[PET-OMat-S (machine-learned potential)] LiCo3O6 in No. 12, (001) biaxial strain, ε = -1%: energy relative to the unstrained cell = 2.082 meV/atom, mean in-plane stress, positive in tension = -3.288 GPa
[LDA] SrFe2TiO6 in P4/mmm (remark: doubtful: it includes the strain energy of another functional's geometry): formation energy = -2.07 eV per atom
[r2SCAN] Hf4Ta2CN5 in P-3m1: volume = 11.3 Å³ per atom
[HSE06@PBE] Si2CO6 in C2: calculated smallest direct gap = 8.635 eV
[HSE06@PBE] ordered In0.125Ga0.875Se in No. 156, [1-100], [0001] shear strain component = +2.4%: calculated band gap = 1.52 eV
[r2SCAN] ZrMoSi in No. 189: formation energy = -0.67 eV per atom
[MACE-MPA-0 (machine-learned potential)] Mn2SeTe in R3m (remark: not the ground state): volume = 29.5 Å³ per atom
[HSE06@PBE] ordered SnS0.5Te0.5, nanosheet: calculated band gap = 0.84 eV
[r²SCAN+rVV10] β-Nb2N: density of states within about 0.2 eV of the Fermi level = 0.363 states/eV per atom
[RPBE] B2 ScRu in Pm-3m: volume = 17.0 Å³ per atom; vs lab value: volume = 16.43 Å³/atom (diffraction)
[MACE-MPA-0 (machine-learned potential)] Cs2CuBiCl6 in No. 123: elastic constant C44 = 9.79 GPa, Poisson's ratio (Hill average) = 0.280, longitudinal speed of sound in a polycrystal = 2.833 km/s, transverse speed of sound in a polycrystal = 1.565 km/s, elastic Debye temperature = 163.4 K
[r2SCAN] geikielite (MgTiO3) in R-3 (remark: without LO-TO splitting): highest zone-center phonon = 717 cm⁻¹; vs lab value: highest zone-centre phonon = 714 cm⁻¹ (powder, 293 K, Raman spectroscopy)
[PBE] wurtzite InN in P63mc (remark: without LO-TO splitting): highest zone-center phonon = 538 cm⁻¹; vs lab value: InN (F-43m): highest zone-centre phonon = 457 cm⁻¹ (film, Raman scattering)
[PBEsol] RuRhNiAl in No. 216: mean Fermi velocity = 2.178 10⁵ m/s, spin polarisation near the Fermi level = -1.80 %, shear modulus (Hill average) = 92.18 GPa, Young's modulus (Hill average) = 243.2 GPa, elastic constant C11 = 275.9 GPa, elastic constant C12 = 198.3 GPa
[GLLB-SC] ordered Cd0.25Hg0.5Zn0.25S in No. 8: calculated band gap = 1.09 eV
[PW91] Y3In2Al3N8 in Cm, -0.8% biaxial strain in the (001) plane (remark: doubtful): electron effective mass = 0.48 electron masses
[GLLB-SC] ordered Ga0.5Al0.5As0.5P0.5 in No. 6: electron effective mass = 0.32 electron masses
[SCAN] Cs3ScCl6 in Fm-3m, on the lattice of Rb3ScCl6 (remark: doubtful): electron effective mass = 1.71 electron masses
[PBE] LiNbO3 in No. 9, pressure: 12 GPa (remark: doubtful: it includes the strain energy of another functional's geometry): enthalpy relative to the R-3c structure = -39.83 meV/atom
[LDA] VSnS4 in C2/m, +2.4% uniaxial strain along [001], other dimensions held: calculated band gap = 0.00 eV
[PBEsol] TiWTe8 in No. 89, (001) biaxial strain, ε = +1.2%: strain normal to the (001) plane = -0.437 %
[LDA] GaB2N3 in No. 155: calculated smallest direct gap = 0.754 eV
[SevenNet-l3i5 (machine-learned potential)] Fe2PBr in No. 160: bulk modulus = 62 GPa
[r2SCAN] Zn2V3CoO8 in No. 36: magnetic moment = 0.13 μB per atom